First-principles data

DFT-HSE06 predicts that the (110) surface of CdTe [Pnma, no. 62] (thickness t = 7.9 Å) has a calculated VBM–CBM gap of 2.2 eV. Experiment gives bulk CdTe (F-43m) a band gap of 1.45 eV (bulk). DFT-HSE06 gives the (100) surface of Ca3Cu4Ga4 [I-43m] (11.2 Å film) a density of states N(E) averaged over approximately E$_{F}$ ± 0.2 eV of 0.507 states/eV per atom. SevenNet-0 (machine-learned potential) predicts that a Sn dopant on a Sb site in full-Heusler MgPd$_{2}$Sb (substituted fraction x = 1/8) has a substitutional energy of -0.3 eV. HISS gives Cs2UBr6(111) [Fm-3m] (6.4 Å film) an IP of 7.3 eV. optB88-vdW predicts that HfPt$_{2}$SSe$_{5}$ [P3m1, no. 156] has a calculated E$_{gap}$ (HOMO-LUMO) of 0.139 eV. DFT-r2SCAN gives the (100) surface of SrRh$_{2}$Al$_{2}$ [P4/nmm, no. 129] (thickness t = 8.6 Å) a surface formation energy of 1.3 J m-2. DFT (LDA) predicts that Cu2HgSiSSe3 [Cm] (remark: doubtful: the gap is so narrow that the bands may be inverted) has an effective mass of electrons of 0.06 m₀. PBEsol+DMFT gives a Cr dopant on a Pt site in Li$_{2}$PtH$_{6}$ [Fm-3m, no. 225] (substituted fraction x = 1/8) a highest long-lived on-site d-electron moment in the paramagnetic (PM) phase of 3.187 Bohr magnetons and a maximum instantaneous local moment of a d shell of 3.341 Bohr magnetons. optPBE-vdW gives the (11-20) surface of ZrNb$_{2}$MoN$_{4}$ [P3m1, no. 156] (thickness t = 7.5 Å) a density of states N(E) averaged over approximately E$_{F}$ ± 0.2 eV of 0.492 states/eV per atom. LAK predicts that a neutral Mg antisite on the In site (site 1 of 2) in MgIn$_{2}$HfO$_{6}$ [R3, no. 146] (supercell of 40 atoms) has a total magnetic moment per cell of 1 Bohr magnetons and a largest on-site spin moment of 0.110 Bohr magnetons. SOGGA gives TaSn$_{2}$ [I4/mcm, no. 140] an average volume per atom of 22 Å^3/atom. As measured, TaSn2 (Fddd) has a volume of 22.04 Å³/atom (diffraction). MACE-MPA-0 (machine-learned potential) predicts that a neutral Hf-site vacancy in HfNbZn$_{2}$ [P4/mmm, no. 123] (32-atom cell, μ$_{i}$ = μ$_{i}$(pure element)) has an E$_{form}$ of 2.3 eV.